{"compound": "cubic intermetallic Ru5Cu3", "space_group": "Im-3m", "system": "at 2 GPa", "method": "PBEsol", "mean atomic volume [Å3/atom]": 12.8}
{"compound": "ZrWN2", "space_group": "P-6m2", "system": "at 7.5 GPa", "method": "PBE", "mean atomic volume [Å3/atom]": 10.9}
{"compound": "tetragonal BiAlO3 (bismuth aluminum oxide)", "space_group": "I4/mcm", "method": "PBE", "mean atomic volume [Å3/atom]": 11.0}
{"compound": "tetragonal K3Re2OBr10", "space_group": "I4/mmm", "method": "PBE", "mean atomic volume [Å3/atom]": 32.6}
{"compound": "trigonal Sr2PH", "space_group": "P3m1", "method": "PBE", "mean atomic volume [Å3/atom]": 29.9}
{"compound": "In2Ga5AlP8", "space_group": "P3m1", "system": "+1% uniaxial strain along [1-100]", "method": "PBEsol", "mean atomic volume [Å3/atom]": 21.5}
{"compound": "orthorhombic intermetallic Fe4Co", "space_group": "Fmmm", "system": "ε_[010] = +1%, uniaxial", "method": "MEAM (force field)", "mean atomic volume [Å3/atom]": 11.6}
{"compound": "tetragonal intermetallic LiMg", "space_group": "P4/mmm", "method": "PET-MAD-S 1.6 (machine-learned potential)", "remark": "doubtful", "mean atomic volume [Å3/atom]": 20.2}
{"compound": "PdPt2Se3", "space_group": "Cmc21", "method": "PET-MAD-S 1.6 (machine-learned potential)", "mean atomic volume [Å3/atom]": 19.7}
{"compound": "hexagonal Sb2GaP3", "space_group": "P-6m2", "method": "PBEsol", "mean atomic volume [Å3/atom]": 24.5}
{"compound": "monoclinic Mg2CdCl6 (magnesium cadmium chloride)", "space_group": "C2/m", "method": "PET-OMAD-S+D3(BJ) (machine-learned potential)", "mean atomic volume [Å3/atom]": 21.8}
{"compound": "HgZn2S3", "space_group": "P3m1", "method": "PBEsol", "mean atomic volume [Å3/atom]": 21.2}
{"compound": "tetragonal NbF5 (niobium fluoride)", "space_group": "I4/m", "method": "PBE+D3(BJ)", "mean atomic volume [Å3/atom]": 15.2, "measured": "NbF5 (C2/m): volume 14.72 Å³/atom (diffraction)"}
{"compound": "Hf2ZrTiO8", "space_group": "P-4m2", "system": "at 3 GPa", "method": "PET-MAD-S 1.6 (machine-learned potential)", "mean atomic volume [Å3/atom]": 10.7}
{"compound": "rhombohedral intermetallic AgCu2In", "space_group": "R-3m", "system": "at 4.5 GPa", "method": "LDA", "mean atomic volume [Å3/atom]": 14.3}
{"compound": "hexagonal CrWN2 (chromium tungsten nitride)", "space_group": "P-6m2", "system": "-1% isotropic strain within the (0001) plane", "method": "PBEsol", "mean atomic volume [Å3/atom]": 9.0}
{"compound": "NaScBi2As2", "space_group": "Pmm2", "method": "PET-OMat-S (machine-learned potential)", "mean atomic volume [Å3/atom]": 26.1}
{"compound": "orthorhombic NaOH", "method": "PET-OMat-S (machine-learned potential)", "mean atomic volume [Å3/atom]": 11.3, "measured": "NaOH (P21/m): volume 10.98 Å³/atom (diffraction)"}
{"compound": "cubic CsTlF3 (cesium thallium fluoride)", "space_group": "Fm-3m", "method": "PBEsol", "mean atomic volume [Å3/atom]": 21.2}
{"compound": "orthorhombic V2SnGe (vanadium tin germanide)", "space_group": "Pmmm", "method": "PBEsol", "mean atomic volume [Å3/atom]": 15.7}
{"compound": "Cu2CdSnO4", "space_group": "C2/m", "system": "-0.75% biaxial strain in the (001) plane", "method": "MACE-MPA-0 (machine-learned potential)", "mean atomic volume [Å3/atom]": 14.6}
{"compound": "orthorhombic AlB2N3", "space_group": "Fmm2", "system": "at 2 GPa", "method": "LDA", "mean atomic volume [Å3/atom]": 9.2}
{"compound": "tetragonal SrCaTi2O6 (strontium calcium titanium oxide)", "space_group": "P4mm", "method": "MACE-MPA-0 (machine-learned potential)", "mean atomic volume [Å3/atom]": 12.2}
{"compound": "SrCl2", "space_group": "Pnnm", "method": "PBEsol", "remark": "doubtful: two programs disagree under PBEsol", "mean atomic volume [Å3/atom]": 32.5, "measured": "SrCl2 (Fm-3m): volume 28.30 Å³/atom (diffraction)"}